Simulation summary

rhenium(VI) oxide (space group P6322, No. 182)
functional: r2SCAN
remark: without LO-TO splitting
highest zone-center phonon frequency: 916 cm-1

SnSi3O8 (space group C2, No. 5)
functional: SevenNet-0 (machine-learned potential)
remark: without LO-TO splitting
highest zone-center phonon frequency: 1143 cm-1

La-Au-Al compound LaAuAl3 (space group I4mm, No. 107)
functional: PBE
remark: without LO-TO splitting
highest zone-center phonon frequency: 335 cm-1

Ag-Cu-Co compound AgCu2Co2 (space group R3m, No. 160)
functional: PET-OMat-S (machine-learned potential)
remark: without LO-TO splitting
highest zone-center phonon frequency: 256 cm-1

Al2NP (space group R3m)
functional: PBE+D3(BJ)
remark: without LO-TO splitting
highest zone-center phonon frequency: 646 cm-1

AgMgAsS3 (space group Cc, No. 9)
functional: MACE-MPA-0 (machine-learned potential)
remark: without LO-TO splitting
highest zone-center phonon frequency: 360 cm-1

β-trisilicon tetranitride
functional: non-SCC DFTB (tight binding)
remark: without LO-TO splitting
highest zone-center phonon frequency: 1150 cm-1
experiment: highest zone-centre phonon 1047 cm⁻¹ (Raman)

indium gallium sulfide (InGaS2) (space group P-6m2, No. 187), at 2 GPa
functional: PBE+D3(BJ)
remark: without LO-TO splitting
highest zone-center phonon frequency: 342 cm-1

rock salt indium monoarsenide (space group Fm-3m, No. 225), +1.6% biaxial strain in the (111) plane
functional: r2SCAN
remark: without LO-TO splitting
highest zone-center phonon frequency: 108 cm-1
experiment: unstrained InAs (zinc blende, F-43m): highest zone-centre phonon 217.3 cm⁻¹ (300 K, Raman)

cobalt nickel arsenide (CoNiAs2) (space group P-3m1, No. 164), -1.6% uniaxial strain along [11-20]
functional: PBE
remark: without LO-TO splitting
highest zone-center phonon frequency: 283 cm-1

anhydrous lithium hydroxide (space group P4/nmm, No. 129), +0.75% uniaxial strain along [100]
functional: PBE+D3(BJ)
remark: without LO-TO splitting
highest zone-center phonon frequency: 3780 cm-1
experiment: unstrained LiOH (P4/nmm): highest zone-centre phonon 3678 cm⁻¹ (powder, infrared absorption)

InGaAsSb (space group Pmm2, No. 25)
functional: WC
remark: without LO-TO splitting
highest zone-center phonon frequency: 226 cm-1

ottemannite Sn2S3 (space group Pnma), +1% biaxial strain in the (010) plane
functional: rVV10
remark: without LO-TO splitting
highest zone-center phonon frequency: 292 cm-1

InGaPAs (space group R3m, No. 160), +1% biaxial strain in the (0001) plane
functional: PET-OMat-S (machine-learned potential)
remark: without LO-TO splitting
highest zone-center phonon frequency: 300 cm-1

hcp elemental ruthenium (space group P63/mmc, No. 194), +1.12% shear strain between [0001] and [1-100]
functional: GFN1-xTB (tight binding)
remark: without LO-TO splitting
highest zone-center phonon frequency: 202 cm-1

calcium aluminum silicide (CaAl2Si2) (space group P-3m1, No. 164), +3% biaxial strain in the (0001) plane
functional: PBEsol
remark: without LO-TO splitting
highest zone-center phonon frequency: 356 cm-1

fluorite-type cobalt disilicide (space group Fm-3m, No. 225)
functional: LDA
remark: without LO-TO splitting
highest zone-center phonon frequency: 348 cm-1

Ga6P5As (space group C222, No. 21)
functional: GFN1-xTB (tight binding)
remark: without LO-TO splitting
highest zone-center phonon frequency: 333 cm-1

rock salt barium monoselenide, +2.4% biaxial strain in the (001) plane, other dimensions held
functional: MACE-MPA-0 (machine-learned potential)
remark: without LO-TO splitting
highest zone-center phonon frequency: 105 cm-1
experiment: unstrained BaSe (Fm-3m): highest zone-centre phonon 100 cm⁻¹ (infrared reflection TO mode)

yttrium lutetium oxide (YLuO3) (space group P3m1, No. 156), -1.5% biaxial strain in the (0001) plane
functional: PBE
remark: without LO-TO splitting
highest zone-center phonon frequency: 520 cm-1

nisbite (nickel diantimonide), +0.8% biaxial strain in the (010) plane
functional: PET-MAD-S 1.6 (machine-learned potential)
remark: without LO-TO splitting
highest zone-center phonon frequency: 236 cm-1

CsCl-type ScRu, at 4 GPa
functional: PBEsol
remark: without LO-TO splitting
highest zone-center phonon frequency: 230 cm-1

InAlAsP (space group Pmn21, No. 31)
functional: PET-OMat-S (machine-learned potential)
remark: without LO-TO splitting
highest zone-center phonon frequency: 406 cm-1

La-Al-Pb compound LaAl2Pb2 (space group P-3m1, No. 164)
functional: SevenNet-l3i5 (machine-learned potential)
remark: without LO-TO splitting
highest zone-center phonon frequency: 264 cm-1

rutile tin(IV) oxide, +1.5% uniaxial strain along [100]
functional: PBEsol
remark: without LO-TO splitting
highest zone-center phonon frequency: 731 cm-1
experiment: unstrained SnO2 (rutile, P42/mnm): highest zone-centre phonon 779.5 cm⁻¹ (powder, 80 K, Raman spectroscopy)

AlNO4 (space group P21, No. 4)
functional: MACE-MPA-0 (machine-learned potential)
remark: without LO-TO splitting
highest zone-center phonon frequency: 990 cm-1

SnSSe, ultrathin sheet, +1% biaxial strain in its plane
functional: PBEsol
remark: without LO-TO splitting
highest zone-center phonon frequency: 320 cm-1

InGaAs2 (space group P3m1), -3% biaxial strain in the (10-10) plane
functional: PBEsol+D3(BJ)
remark: without LO-TO splitting
highest zone-center phonon frequency: 275 cm-1

tin silicide (SnSi5) (space group P3m1, No. 156)
functional: PBEsol
remark: without LO-TO splitting
highest zone-center phonon frequency: 482 cm-1

In2SeS (space group P-3m1, No. 164), -1.5% biaxial strain in the (0001) plane
functional: PBE+D3(BJ)
remark: without LO-TO splitting
highest zone-center phonon frequency: 283 cm-1

W-Co compound W7Co (space group Cmmm, No. 65)
functional: EAM (force field)
remark: without LO-TO splitting
highest zone-center phonon frequency: 238 cm-1

BaB6 (space group Pm-3m), -2.4% biaxial strain in the (110) plane
functional: PBE+D3(BJ)
remark: without LO-TO splitting
highest zone-center phonon frequency: 1187 cm-1